RbLiCdO2 (C2/m) (+2% biaxial strain in the (001) plane) was studied in r2SCAN, where its static dielectric constant ε<sub>0</sub> equals 9.1.
Within PBEsol, trigonal TiSi<sub>3</sub>C<sub>4</sub> (No. 156) is found to have a static dielectric constant ε<sub>0</sub> of 15.1.
Within r2SCAN, tetragonal MgZnSSe (No. 115) (+2% biaxial strain parallel to (001)) is found to have a static dielectric constant ε<sub>0</sub> of 8.0.
Within r2SCAN, tetragonal Li<sub>2</sub>O (No. 136) is found to have a static dielectric constant ε<sub>0</sub> of 7.1. When Li2O (Fm-3m) is measured, the static permittivity is 6 (at 7-15 GHz, before irradiation, microwave cavity perturbation).
Within r2SCAN, rhombohedral Zn<sub>2</sub>HfSiO<sub>6</sub> (No. 146) (remark: doubtful: two programs disagree under PBEsol) is found to have a static dielectric constant ε<sub>0</sub> of 26.3.
monoclinic Mg<sub>3</sub>ZnHg<sub>2</sub>O<sub>6</sub> (No. 6) was studied in PBEsol, where its static dielectric constant ε<sub>0</sub> equals 12.2.
Within PBEsol, monoclinic Mg<sub>2</sub>V<sub>2</sub>O<sub>7</sub> (No. 12) (remark: doubtful: two programs disagree under PBEsol) is found to have a static dielectric constant ε<sub>0</sub> of 47.4. Experimentally, Mg2V2O7 (P-1) has a static permittivity of 10.5 (polycrystal, microwave dielectric measurement).
Within r²SCAN+D3(BJ)-ATM, orthorhombic Mg<sub>2</sub>CdZnTe<sub>4</sub> (No. 25) is found to have a static dielectric constant ε<sub>0</sub> of 8.8.